Sc2Co (I4/mcm): calculated and measured properties

### Lattice constant a
| source | value | notes |
|---|---|---|
| rev-vdW-DF2 | 6.234 Å | calculated |
| r2SCAN+D4 | 6.302 Å | calculated |
| rVV10 | 6.298 Å | calculated |
| B3LYP | 6.362 Å | calculated |
| LDA | 6.119 Å | calculated |
| LAK | 6.502 Å | calculated |
| r2SCAN+rVV10 | 6.302 Å | calculated |
| PBEsol | 6.214 Å | calculated |
| HSE06+D3 | 6.273 Å | calculated |
| HSE06 | 6.385 Å | calculated |
| BEEF-vdW | 6.303 Å | calculated |
| PBE0 | 6.405 Å | calculated |
| r2SCAN | 6.277 Å | calculated |
| PBE | 6.299 Å | calculated |
| lab | 6.377 Å | X-ray diffraction |